Calculated properties

V5Mo4 in I4/mmm, (110) surface, 12.9 Å film by optPBE-vdW (remark: doubtful: it includes the strain energy of another functional's geometry) => surface energy σ 2.7 J/m^2
tetragonal Fe3B2 in #127, Ni-for-Fe substitution (Ni_{Fe}) (4-fold site), on 1 of 24 sublattice sites by PBEsol+DMFT => max. long-lived d moment (PM state) 1.450 μ_B, largest instantaneous d-electron local moment 2.176 μ_B
tetragonal Ag2ZnSiTe4 in #121, neutral Te-site vacancy (V_{Te}), 32-atom supercell, referenced to the pure elements by hybrid DFT (HSE06) (remark: doubtful: it includes the strain energy of another functional's geometry) => E_f 2.2 eV
tetragonal Sc4ZrCu in #123, neutral Sc antisite on the Cu site (Sc_{Cu}), 24-site supercell by r²SCAN+rVV10 => density of states within about 0.4 eV of the Fermi energy 1.372 states/eV per atom
cubic La3Cu4Al4 in #217 by TM (remark: doubtful: it includes the strain energy of another functional's geometry) => heat of formation -0.3 eV atom⁻¹
Mg2Cd3Te5 in I-4m2 by hybrid DFT (HSE06) => computed band gap Eg 2.1 eV; vs observed: Cd0.6Mg0.4Te (alloy, F-43m): band gap = 2.35 eV (film, 5 K)
tetragonal Li2BaGeO4 in #121, (100) surface plane, slab thickness = 5.4 Å by DFT (PBEsol) => electron affinity 2.7 eV
Cs2Se3 in Cmc21 by WC (remark: doubtful: it includes the strain energy of another functional's geometry) => heat of formation -0.8 eV atom⁻¹
orthorhombic FePt3Cu2 in #65, (010) surface plane, slab thickness = 5.8 Å by PBEsol+DMFT => max. long-lived d moment (PM state) 2.994 μ_B, largest instantaneous d-electron local moment 3.114 μ_B
tetragonal Np2Ni2In in #127, (100) surface plane, slab thickness = 10.5 Å by DFT (PBEsol) (remark: not the ground state) => density of states within about 0.2 eV of the Fermi energy 3.083 states/eV per atom, spin polarization around the Fermi energy 78.10 %, largest atomic spin magnetic moment 3.510 μ_B
monoclinic Ti8AlSb2 in #12, (110) surface plane, slab thickness = 11.8 Å by hybrid DFT (HSE06) => work function Φ 3.6 eV
6H-zinc(II) sulfide, Pt-for-Zn substitution (Pt_{Zn}) (site 1 of 3), doped with 4.17% platinum by DFT (PBEsol) => computed maximum gap around the Fermi energy 1.058 eV, computed energy of the lowest unoccupied state relative to the highest occupied state 0.000 eV; vs observed: undoped ZnS (6H, P63mc): band gap = 3.84 eV
orthorhombic TiCoAl in #63, (001) surface plane, slab thickness = 10.0 Å by hybrid DFT (HSE06) => work function Φ 4.1 eV
trigonal HfZrO in #156, (11-20) surface plane, slab thickness = 4.8 Å by DFT (PBEsol) => density of states within about 0.2 eV of the Fermi energy 0.729 states/eV per atom
BaYZn2Ge2, (11-20) slab, about 8 Å thick, orientation given in the ordered crystal's axes, with lithium in place of the outermost zinc by DFT (r2SCAN) => density of states within about 0.2 eV of the Fermi energy 0.238 states/eV per atom
rhombohedral Ga2Al3P5 in #160, (11-20) surface plane, slab thickness = 3.9 Å by DFT (r2SCAN) => valence band maximum below the vacuum level 6.1 eV
tetragonal ScRuGa5 in #123, Lu-for-Sc substitution (Lu_{Sc}), on 1 of 4 sublattice sites by DFT (r2SCAN) => density of states within about 0.4 eV of the Fermi energy 0.343 states/eV per atom
hexagonal ScTe (scandium monotelluride) in #194, (11-20) surface plane, slab thickness = 8.1 Å by DFT (r2SCAN) => surface energy σ 0.7 J/m^2
trigonal HfTi2MoN4 in #164, (11-20) surface plane, slab thickness = 4.4 Å by DFT (r2SCAN) => surface energy σ 2.6 J/m^2
CaSn2, (10-10) film, about 12 Å thick, with Ga for the outermost Sn by TASK => work function Φ 3.8 eV
tetragonal Ni5GaAs in #123, Si-for-As substitution (Si_{As}), on 1 of 4 sublattice sites by GAM => density of states within about 0.4 eV of the Fermi energy 0.584 states/eV per atom
monoclinic Pt4Ni5 in #12 by EAM (force field) (remark: without LO-TO splitting) => highest phonon wavenumber at q = 0 (without LO–TO splitting) 243 cm-1
orthorhombic MnFeB2 in #38, (010) surface plane, slab thickness = 4.3 Å by DFT (r2SCAN) => magnetic moment per atom 1.3 μB/atom
triclinic LiInI4O12 in #2, two-dimensional structure, 2-layer by r²SCAN+D3(BJ) => cleaving energy 0.6 J/m^2